Computed values

- ordered SnSi0.5Ge1.5N4 [No. 6]: revPBE (remark: doubtful: it includes the strain energy of another functional's geometry) ΔE_mix vs. P-6 Sn3Ge3N8 and P-6 Si3Ge3N8 50.15 meV atom⁻¹
- PbFCl-type zirconium oxysulfide, Se at the S position, 1 in every 8 substituted: DFT-r2SCAN a-axis length 3.611 Å, c-axis lattice parameter 6.414 Å, mean dopant–neighbour distance over the 13 closest atoms 2.947 Å, relative change in mean atomic volume 1.135 %
- LiY3S3Se2 [P-62m]: DFT-PBE m_e* 0.59 m_e
- YSiGeTaO8 [No. 119]: MACE-MPA-0 (machine-learned potential) formation enthalpy -2.81 eV/atom
- ordered WSe1.5Te0.5 [No. 156], vanadium at the W position (next to 6 Se), x_V = 12.5%: rev-vdW-DF2 a-axis length 3.369 Å, c-axis lattice parameter 13.17 Å, mean dopant–neighbour distance over the 6 closest atoms 2.508 Å, relative change in mean atomic volume -0.763 %
- tungsten, neutral interstitial H, pure-element reservoirs, 32-atom supercell: DFT-PBE (remark: doubtful) ΔE_f 0.92 eV
- MnP-type palladium monogermanide: PET-OMat-S (machine-learned potential) volume per atom 16.6 Å3/atom [experiment: volume 15.75 Å³/atom (diffraction)]
- cassiterite (tin dioxide), (100) surface plane, d_slab = 4.8 Å: DFT-PBEsol ionisation energy 8.07 eV [experiment: SnO2 (P42/mnm): ionisation energy 8.6 eV]
- monoclinic niobium ditelluride(010) surface [No. 12], d_slab = 7.3 Å: DFT-PBEsol average nearest-neighbor distance 2.639 Å, slab thickness between the outermost nuclei 6.124 Å, separation of the closest pair of atoms 2.567 Å
- In2GaP3 [No. 119], S at the P position (next to 4 In), 1 in every 15 substituted: DFT-PBEsol substitution energy E_sub 0.12 eV
- Zr4PtZn(100) surface [No. 12], d_slab = 21.4 Å: MACE-MPA-0 (machine-learned potential) surface energy 1.91 J m⁻²
- VMoN2 [No. 187]: DFT-PBE DOS near E_F (about ±0.2 eV) 0.528 states/eV per atom
- CaCO, (100) film, about 9 Å thick, with silicon in place of the outermost carbon: DFT (LDA) calculated energy gap 0.00 eV
- AlGaB3N2P3 [No. 8]: DFT-r2SCAN DOS near E_F (about ±0.4 eV) 0.113 states/eV per atom
- TiTaC, (11-20) film, around 9 Å in thickness: DFT-PBE work function φ 3.41 eV
- ordered Al0.625In0.375P0.375As0.25Sb0.375 [No. 6]: DFT-PBEsol volume per atom 25.9 Å3/atom
- FeC2N2Te2 [No. 12], sheet, 1-layer: DFT (LDA) cleavage energy 0.17 J m⁻²
- HfZrTiN3(11-20) surface [No. 156], d_slab = 7.8 Å: DFT-PBEsol work function φ 3.14 eV
- C14 SrMg2 [No. 194]: DFT (LDA) DOS near E_F (about ±0.4 eV) 0.709 states/eV per atom
- AgAl3 [C2/m], (010) surface, 7.4 Å film: PBE+D3(BJ) work function φ 4.22 eV
- ordered Ta1.5Nb0.5O5 [No. 6], neutral O vacancy (site 8 of 10), pure-element reservoirs, 28-atom supercell: DFT (LDA) (remark: doubtful: it includes the strain energy of another functional's geometry) ΔE_f 6.70 eV
- NiCu, (100) film, ~8 Å slab cut parallel to the {111} planes of the cubic parent structure: DFT-PBEsol work function φ 5.16 eV
- BaZrPI(11-20) surface [No. 160], d_slab = 4.1 Å: DFT-PBE DOS near E_F (about ±0.2 eV) 1.121 states/eV per atom
- Li2PtOsO6 [No. 148], neutral Pt vacancy, pure-element reservoirs, 40-atom supercell: DFT-PBE (remark: doubtful) ΔE_f 1.05 eV
- NiCu2(110) surface [No. 225], d_slab = 9.4 Å: DFT (LDA) surface energy 1.71 J m⁻²
- sodium chromate [No. 63]: DFT-PBEsol directional harmonic mean hole mass ⟨1/m_h*⟩⁻¹ 3.344 m_e
- rhombohedral antimony [No. 166], substitutional Pb dopant, 1 in every 32 substituted: DFT-PBE substitution energy E_sub 0.11 eV
- Pt2AgZn [No. 123], Mg at the Ag position, 1 in every 8 substituted: DFT-PBE substitution energy E_sub -1.94 eV
- PtPdGeSi(010) surface [No. 26], d_slab = 12.2 Å: DFT-PBEsol surface energy 1.75 J m⁻²
- ordered GeS0.5Se0.25Te0.25(010) surface [No. 8], d_slab = 9.9 Å: DFT-PBEsol average nearest-neighbor distance 2.481 Å, slab thickness between the outermost nuclei 8.218 Å, separation of the closest pair of atoms 2.274 Å
- hafnium germanate [No. 88]: MS2 calculated widest band gap in the vicinity of the Fermi level 4.432 eV, calculated E_LUMO − E_HOMO 4.432 eV
- Al3Ga3As4Sb2 [No. 8]: r²SCAN+D3(BJ) (remark: doubtful: it includes the strain energy of another functional's geometry) formation enthalpy -0.39 eV/atom